DFT results

Formula; Symmetry; System; Functional; Calculated bandgap energy [eV]; expt.
Al2NP; R3m; +1% biaxial strain in the (11-20) plane; PBEsol; 0.0; -
HfPtS2Se2; #10; -; B3LYP; 1.5; -
CuAu-I-type GaAs0.5Sb0.5; -; +3% biaxial strain in the (001) plane, other dimensions held; PBEsol; 0.0; unstrained GaAs0.5Sb0.5 (alloy, F-43m): band gap 0.81 eV
LiI; Fm-3m; -; GW (G0W0@PBE); 5.9; band gap 6.4 eV
tetragonal perovskite BTO; -; -; PBE; 1.8; band gap 3.2 eV
TiAlAs; #43; +3.6% biaxial strain in the (001) plane, other dimensions held; MS2; 0.0; -
tetragonal bismuth chloride oxide; -; -; PBE+D3(BJ); 2.6; band gap 3.44 eV
GaAsP2Se6; P21; +2% biaxial strain in the (100) plane, other dimensions held; PBE0@PBE; 1.8; -